{"formula": "Pb5Ge3Si2", "sg": "R3m", "xc": "PBEsol", "volume [Å³/atom]": 27.6}
{"formula": "CdI2-type silicon(IV) sulfide", "case": "at 1.5 GPa", "xc": "HSE06+BSE", "binding energy of the lowest direct exciton [eV]": 0.262, "refractive index at 589 nm with excitons": 2.867}
{"formula": "TaGa", "sg": "P21/m", "xc": "optPBE-vdW", "volume [Å³/atom]": 16.6}
{"formula": "Al4SbBi3", "sg": "P-43m", "xc": "PBEsol", "bulk modulus [GPa]": 45}
{"formula": "LiHfRhPb", "sg": "F-43m", "xc": "r²SCAN", "theoretical smallest direct gap [eV]": 1.728}
{"formula": "Ca4BiTe2Br", "sg": "I4/mmm", "case": "at 0.5 GPa", "xc": "r²SCAN", "theoretical band gap [eV]": 1.40}
{"formula": "LaIn2O4I", "sg": "P4/mmm", "xc": "r²SCAN", "remark": "without LO-TO splitting", "highest zone-center phonon [cm-1]": 518}
{"formula": "Y2S2Te", "sg": "Immm", "xc": "r2SCANh+SOC", "theoretical band gap [eV]": 2.65}
{"formula": "SrPbMgO2ICl", "sg": "Cm", "case": "on the lattice of SrPbCdO2ICl", "xc": "HSE06", "theoretical smallest direct gap [eV]": 4.097}
{"formula": "L12 ScIr3", "xc": "PBEsol", "bulk modulus [GPa]": 274}
{"formula": "Zr2TiOs3", "sg": "P-3m1", "xc": "PBEsol", "density of states within about 0.4 eV of the Fermi level [states/eV per atom]": 0.246, "energy of mixing from TiOs and ZrOs in the Pm-3m structure [meV/atom]": 51.46, "shear modulus (Hill average) [GPa]": 111.8, "Young's modulus (Hill average) [GPa]": 289.6, "highest zone-centre vibration of the computed cell [cm⁻¹]": 254.9, "Poisson's ratio (Hill average)": 0.296}
{"formula": "LiH3S2", "sg": "C2/m", "xc": "SevenNet-0+D3(BJ) (machine-learned potential)", "bulk modulus [GPa]": 19}
{"formula": "ZrCdGa2", "sg": "P4/mmm", "xc": "r²SCAN", "volume [Å³/atom]": 18.2}
{"formula": "MoTaC2", "sg": "P3m1", "xc": "PBEsol", "volume [Å³/atom]": 12.3}
{"formula": "Rb2TeBr3Cl3", "sg": "Cm", "xc": "vdW-DF3-opt1", "hole mass (harmonic mean over directions) [m_e]": 1.288, "energy of mixing from Rb2TeBr6 and Rb2TeCl6 in the I4/m structure [meV/atom]": 6.008}
{"formula": "Ti2CoPb", "sg": "F-43m", "xc": "PBEsol", "magnetic moment [μB/atom]": 0.75}
{"formula": "CaTlO6I", "sg": "P312", "xc": "PBEsol+D3", "shear modulus (Hill average) [GPa]": 36.03, "Young's modulus (Hill average) [GPa]": 94.78, "elastic constant C11 [GPa]": 180.8, "elastic constant C12 [GPa]": 107.6, "elastic constant C13 [GPa]": 50.31}
{"formula": "MgCdSTe", "sg": "P3m1", "case": "-0.5% uniaxial strain along [0001]", "xc": "optPBE-vdW", "theoretical band gap [eV]": 0.66}
{"formula": "Ba2VO4", "sg": "I4/mmm", "xc": "r²SCAN", "remark": "doubtful: the gap is so narrow that the bands may be crossed or inverted", "theoretical band gap [eV]": 0.06}
{"formula": "Y3ZnCu2", "sg": "P4/mmm", "xc": "optB88-vdW", "density of states within about 0.2 eV of the Fermi level [states/eV per atom]": 0.702}
{"formula": "Cs2TeCl4I2", "sg": "I4/m", "xc": "r2SCAN-L", "hole mass (harmonic mean over directions) [m_e]": 2.409}
{"formula": "YPdP", "sg": "P63/mmc", "case": "+2% biaxial strain in the (0001) plane", "xc": "r²SCAN", "remark": "without LO-TO splitting", "highest zone-center phonon [cm-1]": 280}
{"formula": "Ti6Zn2As", "sg": "P-62m", "xc": "r²SCAN", "density [g/cm³]": 5.605, "mean distance to the nearest neighbour [Å]": 2.636, "lattice constant a [Å]": 7.153, "lattice constant c [Å]": 3.296, "mean distance from the Zn site to its 9 nearest neighbours [Å]": 2.713}
{"formula": "AgAlSe2 (silver aluminium diselenide)", "sg": "P-4m2", "experiment": "AgAlSe2 (chalcopyrite, I-42d): band gap 2.55 eV", "xc": "r²SCAN", "theoretical smallest direct gap [eV]": 1.304}
{"formula": "Na3PO4", "sg": "I-42m", "xc": "r²SCAN", "lowest optical phonon at the zone centre (negative if imaginary) [cm⁻¹]": 130.1}
{"formula": "Ba2CaSrNb2O9", "sg": "P-3m1", "xc": "r²SCAN", "highest zone-centre vibration of the computed cell [cm⁻¹]": 835.0}
{"formula": "Sc2O3", "sg": "R-3", "experiment": "Sc2O3 (bixbyite, Ia-3): static permittivity 14", "xc": "r²SCAN", "static dielectric constant": 17.6}
{"formula": "anatase titanium(IV) oxide", "sg": "I41/amd", "case": "+2% biaxial strain in the (100) plane, other dimensions held", "experiment": "TiO2 (I41/amd): exciton binding 0.18 eV (for the direct exciton, relative to the direct gap, at 20 K, by photoemission and ellipsometry, on an n-doped single crystal); unstrained TiO2 (anatase, I41/amd): refractive index 2.554 (at 589 nm)", "xc": "HSE06+BSE", "binding energy of the lowest direct exciton [eV]": 0.341, "energy of the lowest bright exciton [eV]": 3.524, "refractive index at 589 nm with excitons": 2.580}
{"formula": "Hg2Cd4SeTe5", "sg": "P3m1", "xc": "Stillinger-Weber (force field)", "lowest optical phonon at the zone centre (negative if imaginary) [cm⁻¹]": 22.21}
{"formula": "TiCl2 (titanium(II) chloride)", "sg": "R3m", "xc": "rVV10", "lowest optical phonon at the zone centre (negative if imaginary) [cm⁻¹]": 187.7}
{"formula": "K2PtSe2", "sg": "Immm", "xc": "PBEsol", "remark": "without LO-TO splitting", "highest zone-center phonon [cm-1]": 221}
{"formula": "AlBN2", "sg": "Pmc21", "case": "+0.5% biaxial strain in the (001) plane", "xc": "GLLB-SC", "theoretical band gap [eV]": 6.80}